First-principles data

Al₂AsBi (space group C222) / optB88-vdW / calculated band gap: 0.39 eV
Cs2MgI3Br (space group Immm) / LDA / calculated band gap: 2.69 eV
Al₃PtRhRu (space group Amm2) / AM05 / calculated band gap: 0.00 eV
F₆LiRb₂Y (space group Fm3̄m) / LDA / calculated band gap: 7.33 eV
S₆Te₂Zr (space group C2/m), (001) plane strained biaxially by -1% / HSE06+D3(BJ) / calculated band gap: 1.23 eV
GeInS₃ (space group C2/m) / HSE06+D3(BJ) / calculated band gap: 1.53 eV
BiC₂O₃ (space group C2/m), (100) plane strained biaxially by -1.6% / GW (G₀W₀@r2SCAN) / calculated band gap: 4.08 eV
Ga₅P₂Sb₃ (space group I4̄m2) / HSEsol / calculated band gap: 0.81 eV; vs observed: GaP0.40Sb0.60 (alloy, zinc blende, F-43m): band gap = 1.04 eV (film, 300 K, spectroscopic ellipsometry)
AlAuSe₂ (space group R3̄m), cell parameters taken from AuAlS₂ / r2SCAN / calculated band gap: 1.20 eV
BrCaCsI₃Tl (space group Imm2) / HSE06 / calculated band gap: 4.22 eV
Ba5Ta4O15 (space group P-3m1), -0.8% uniaxial strain along [1-100] / HSE06 / calculated band gap: 4.67 eV; vs observed: unstrained Ba5Ta4O15 (layered perovskite type, P-3m1): band gap = 3.9 eV (powder)
Al₃NiPt₂ (space group R3m), (112̄0) plane strained biaxially by +0.5% / mBEEF / calculated band gap: 0.00 eV
MgIr2Ga (space group P4/mmm), -1.5% biaxial strain in the (100) plane / AM05 / calculated band gap: 0.00 eV
Cs₃F₆Rh (space group R3̄) / HSE06 / calculated band gap: 4.71 eV
Mg₂Pt (space group Fm3̄m) / r2SCAN / calculated band gap: 0.00 eV
CsGeIO₆ (space group P312) / HSE06 / calculated band gap: 4.67 eV